Computed values

Crystal & Space group & Case & experiment & Functional & Remark & Result \\
\hline
CuPtNd2 & Amm2, no. 38 & - & - & HSE06 & - & DOS near EF (about ±0.2 eV) 0.656 states/eV per atom; spin polarization ratio near the Fermi energy 8.10 %; largest on-site spin moment 3.126 μB \\
BaAl2PtAu & I4mm & - & - & HSE06 & - & DOS near EF (about ±0.2 eV) 0.472 states/eV per atom \\
Te & P3_121, no. 152 & -0.5% uniaxial strain along [0001] & - & PBEsol+D3 & doubtful: it relaxed to a cell whose proportions differ from the given one's by over 8% & lowest zone-center optical phonon frequency (negative if imaginary) 82.99 cm^-1 \\
TiGeSn2S4Se4 & P1, no. 1 & - & - & optB88-vdW & doubtful: it includes the strain energy of another functional's geometry & energy relative to the composition-weighted average of GeSnS2Se2 and TiSnS2Se2 in their Cm forms 4.035 meV per atom \\
Ga2Sc6O & Fm-3m, no. 225 & - & - & rSCAN & - & mean atomic volume 19 Å³/atom \\
PbFeMn2 & P4/mmm, no. 123 & - & - & BEEF-vdW & - & E_form 0.4 eV atom⁻¹ \\
brownmillerite In2Ba2O5 & - & - & optical gap = 2.94 eV (at an unstated temperature, by diffuse reflectance spectroscopy, on a polycrystal) & HSE06 & - & calculated energy gap 2.2 eV \\
ScZrY2P2 & Immm, no. 71 & - & - & LDA & - & DOS near EF (about ±0.2 eV) 1.034 states/eV per atom \\
AlCu2Ag & P4/mmm, no. 123 & - & - & r2SCAN & - & E_form -0.1 eV atom⁻¹ \\
RhNb3 & Pm-3n, no. 223 & - & - & PET-OMAD-S (machine-learned potential) & - & Voigt–Reuss–Hill shear modulus 73.00 GPa; polycrystalline Young's modulus (Hill) 193.3 GPa; C11 320.3 GPa; C12 114.1 GPa; C44 57.76 GPa; highest Γ-point phonon frequency of the simulation cell 261.6 cm^-1 \\
AlMoTi4 & P4/mmm, no. 123 & - & - & HSE06 & - & DOS near EF (about ±0.2 eV) 0.928 states/eV per atom \\
Bi2SnSe2Te2 & R3m, no. 160 & +0.8% biaxial strain in the (0001) plane & - & GFN1-xTB (tight binding) & - & lowest zone-center optical phonon frequency (negative if imaginary) 28.20 cm^-1 \\
MgSiF6 & Fm-3m, no. 225 & - & - & DD-PBE0 & - & calculated direct band gap 14.35 eV \\
Ga4In3As7 & R3m, no. 160 & - & - & r2SCAN & without LO-TO splitting & highest phonon wavenumber at q = 0 (without LO–TO splitting) 272 cm^-1 \\
AlAu2Sr & R-3m, no. 166 & - & - & optB88-vdW & - & lowest zone-center optical phonon frequency (negative if imaginary) 78.50 cm^-1 \\
Si4C3Ge & P-43m, no. 215 & +0.5% biaxial strain in the (001) plane & - & r2SCAN & - & mean atomic volume 13 Å³/atom \\
ordered Hf0.75Zr0.25 & P-6m2, no. 187 & - & - & PBEsol & - & Debye temperature from elastic constants 245.1 K \\
ZnRb2Cl4 & I4/mmm, no. 139 & - & ZnRb2Cl4 (Pnma): volume = 30.21 Å³/atom (diffraction) & r2SCAN+D3(BJ)-ATM & - & mean atomic volume 28 Å³/atom \\
Pd5Co & P-62m, no. 189 & - & - & r2SCAN & doubtful: the run may have ended in a false, metastable or unconverged electronic or spin state & mean atomic volume 14 Å³/atom \\
zinc-blende CdSe & F-43m, no. 216 & -2.4% uniaxial strain along [111] & unstrained CdSe (zincblende, F-43m): band gap = 1.7 eV (300 K) & AM05 & - & calculated direct band gap 0.617 eV \\
ordered GaP0.2As0.8 & I-4m2, no. 119 & -1.6% biaxial strain in the (001) plane & - & HSE06 & - & lowest zone-center optical phonon frequency (negative if imaginary) 64.39 cm^-1 \\
GaScSe2O6F2 & Pm, no. 6 & - & - & DSH & - & calculated energy gap 6.4 eV \\
NiSi2P3 & Imm2, no. 44 & +3% uniaxial strain along [100], other dimensions held & - & r2SCAN & - & mean nearest-neighbour distance 2.223 angstrom; minimum first-shell coordination distance d_min of P 2.196 angstrom; distance from P to its farthest first-shell neighbor 2.292 angstrom \\
rock-salt CaSe & - & - & smallest direct gap = 4.9 eV (NaCl structure, 2 K, at X) & optB88-vdW & - & calculated direct band gap 3.219 eV \\
ordered In0.5Ga0.5P & R3m, no. 160 & - & In0.5Ga0.5P (alloy, F-43m): band gap = 1.85 eV (direct) & HSE06 & - & calculated direct band gap 1.592 eV \\
SiS2 & P3_221, no. 154 & at 1.5 GPa & SiS2 (bulk chain structure of edge-sharing tetrahedra, Ibam) at ambient pressure: highest zone-centre phonon = 630 cm⁻¹ (Raman) & PET-OMAD-S (machine-learned potential) & without LO-TO splitting & highest phonon wavenumber at q = 0 (without LO–TO splitting) 546 cm^-1 \\
MgCaTe2 & Cmcm, no. 63 & - & - & r2SCAN & - & mean atomic volume 32 Å³/atom \\
ordered Ga0.25Al0.75N & P3m1, no. 156 & - & - & PBEsol & - & lowest zone-center optical phonon frequency (negative if imaginary) 129.7 cm^-1; mean phonon thermal conductivity κph at a temperature of 300 K 145.6 W m-1 K-1; κ_lat ⊥ c at room temperature 178.9 W m-1 K-1; lattice thermal conductivity κL along c at room temperature 78.82 W m-1 K-1; lattice thermal conductivity (κxx + κyy + κzz)/3 at room temperature with one isotope per element 151.0 W m-1 K-1 \\
GeSi2 & I4_1/amd, no. 141 & +2.4% biaxial strain in the (001) plane, other dimensions held & - & PET-OMat-S (machine-learned potential) & - & energy relative to the unstrained structure 13.26 meV per atom; average in-plane normal stress (+ tensile, − compressive) 3.995 GPa \\
Ca2Rb2H4ClF & I4/mmm, no. 139 & - & - & HSE06+BSE & - & binding energy of the first direct exciton 0.934 eV; excitation energy of the lowest-lying bright excitonic state 3.306 eV; refractive index n at 589 nm with electron-hole interaction 1.866 \\
Nb3Ti & P4/nmm, no. 129 & - & - & r2SCAN & - & mean atomic volume 18 Å³/atom \\
InTi2Hf2 & Immm, no. 71 & - & - & r2SCAN & - & DOS near EF (about ±0.4 eV) 0.989 states/eV per atom; highest Γ-point phonon frequency of the simulation cell 260.6 cm^-1; energy relative to the composition-weighted average of Ti4In and Hf4In in their Immm forms -1.088 meV per atom \\